CoNiCu (Imm2), [010]–[100] shear strain: +2.4% by GGA-PBEsol → avg. NN distance r_NN 2.440 angstrom, minimum first-shell coordination distance d_min of Cu 2.449 angstrom, longest Cu bond length in the first coordination shell 2.509 angstrom
MgCdHg₂Te₄ (Pmm2), -1.5% axial strain in the [001] direction by GGA-PBE (remark: doubtful: the gap is so narrow that the bands may be inverted) → hole effective mass m_h* harmonically averaged over directions 0.067 mₑ
Ti2SiGe (Pmmm) by DFT-LDA → N(E) within ~0.2 eV of E_F 0.584 states/eV per atom, mean Fermi velocity ⟨v_F⟩ 3.813 10⁵ m/s
Ni₅Ge₃ (C2/c), -2% axial strain in the [001] direction by PET-OMAD-S (machine-learned potential) → average volume per atom 12 Å³/atom
ZrPtS₂Se₂, sheet by HSE06@PBE (remark: doubtful) → ionisation energy 5.8 eV
WMoS₃Te (P3m1), (0001) plane strained biaxially by +3% by PET-OMat-S+D3(BJ) (machine-learned potential) → E(ε) − E(0) 24.90 meV atom⁻¹, mean in-plane stress σ_∥ (positive = tensile) 6.737 GPa
Al8P5As3 (Pm) by GGA-PBE (remark: doubtful) → CBM effective mass 0.35 mₑ
Mg₂ScTa (Pmm2), (001) plane strained biaxially by +2% by GGA-PBEsol → cell parameter a 2.959 angstrom, b 5.380 angstrom, unit cell dimension c 5.167 angstrom, crystallographic density D_x 5.541 g/cc, avg. NN distance r_NN 2.932 angstrom, minimum first-shell coordination distance d_min of Ta 2.959 angstrom
Pb₂CGe (P3m1), under an applied pressure of 1 GPa by rev-vdW-DF2 → cell parameter a 3.596 angstrom, unit cell dimension c 25.35 angstrom, crystallographic density D_x 8.755 g/cc, avg. NN distance r_NN 2.559 angstrom, minimum first-shell coordination distance d_min of Ge 2.819 angstrom, longest Ge bond length in the first coordination shell 3.220 angstrom
ordered Hf₀.₅Zr₀.₅O₂ (Pmmn) by GGA-PBE → cell parameter a 3.605 angstrom, b 3.606 angstrom, unit cell dimension c 10.51 angstrom, crystallographic density D_x 8.113 g/cc, avg. NN distance r_NN 2.072 angstrom
6H-ZnS (P63mc), started as P63mc by r2SCAN+D4 → average volume per atom 19 Å³/atom [experimental value: ZnS (8-layer polytype, P63mc): volume 19.71 Å³/atom (diffraction)]
Ca2LaVO6 (P21/c) by PBE+U → magnetization M 0.0 μ_B/atom
fluorite-type SrCl₂ by GGA-PBE → lowest zone-centre optic mode frequency (negative when imaginary) 125.9 cm-1, ε_∞ (isotropic average) 2.879, orientationally averaged refractive index in the long-wavelength limit 1.697, birefringence (n_e − n_o) 0.000 [experimental value: electronic permittivity 2.7 (fluorite, 80 K), refractive index 1.65 (at 589 nm)]
Al₇PAs₆ (R3) by r²SCAN → ΔE_f -0.6 eV per atom
Ga₂AlSb₃ (C222₁) by PET-OMAD-S+D3(BJ) (machine-learned potential) → G_H 27.19 GPa, VRH Young's modulus 69.87 GPa, Hill-averaged Poisson ratio 0.285, calculated Vickers hardness (empirical relation) 4.106 GPa, polycrystalline P-wave velocity 4.128 km/s, isotropic aggregate V_S 2.264 km/s
ordered Sc₀.₆In₀.₄N (C2/m), -0.5% axial strain in the [001] direction by GGA-PBEsol → cell parameter a 10.65 angstrom, b 3.225 angstrom, unit cell dimension c 7.794 angstrom, crystallographic density D_x 6.153 g/cc, avg. NN distance r_NN 2.232 angstrom, minimum first-shell coordination distance d_min of Sc 2.199 angstrom